Simulation summary

* magnesium thiogallate in No. 164: hybrid DFT (HSE06) calculated E$_{gap}$ 2.3 eV
* AlRe$_2$Gd$_2$ in No. 71: DFT (r2SCAN) D$_{calc}$ 11.03 g cm⁻³, energy relative to the most stable decomposition products 175 meV/atom, cohesive energy 5.43 eV/atom, DOS(E$_F$) 0.52 per eV per atom
* TaCrMn$_2$O$_6$ in No. 146: DFT (r2SCAN) formation energy per atom -2.5 eV/atom
* La2AlGe2 in Cmcm: DFT (LDA) formation energy per atom -0.8 eV/atom
* In$_2$BaSe$_4$ in No. 66: hybrid DFT (HSE06) calculated E$_{gap}$ 2.8 eV [experiment: In2BaSe4 (Fddd): band gap 2.62 eV (single crystal, 11 K, optical energy gap)]
* FeVO4 in I41md: r2SCAN+U maximum altermagnetic spin splitting 0.62 eV, average altermagnetic spin splitting 0.107 eV, energy of the lowest non-altermagnetic order relative to the lowest altermagnetic order 26.4 meV per magnetic atom
* CsRbS in P63/mmc: DFT (r2SCAN) calculated E$_{gap}$ 3.0 eV
* PbSiF6 in Fm-3m: DFT (r2SCAN) valence-band-edge weight projected onto lead s orbitals 39 %
* (C2H3N)2(Br2) in C2/m: vdW-DF2 atomic volume 15 Å^3/atom
* RbRhPb3 in P63/mmc: r2SCAN+rVV10 net magnetization 0.0 μ_B/atom
* B3PS6 in R3: r2SCAN+rVV10 net magnetization 0.0 μ_B/atom
* TlRh$_2$Mg in No. 65: DFT (r2SCAN) D$_{calc}$ 11.15 g cm⁻³, energy relative to the most stable decomposition products 22 meV/atom, cohesive energy 3.94 eV/atom, DOS(E$_F$) 0.35 per eV per atom
* Li4Sn in R-3m: DFT (r2SCAN) atomic volume 18 Å^3/atom
* Cs2KMnO4 in P21/m: r2SCAN+U formation energy per atom -1.8 eV/atom
* La2NbReN6 in P21: r2SCAN+rVV10 formation energy per atom -1.2 eV/atom
* SrGeB$_2$O$_6$ in No. 1: DFT-PBE atomic volume 11 Å^3/atom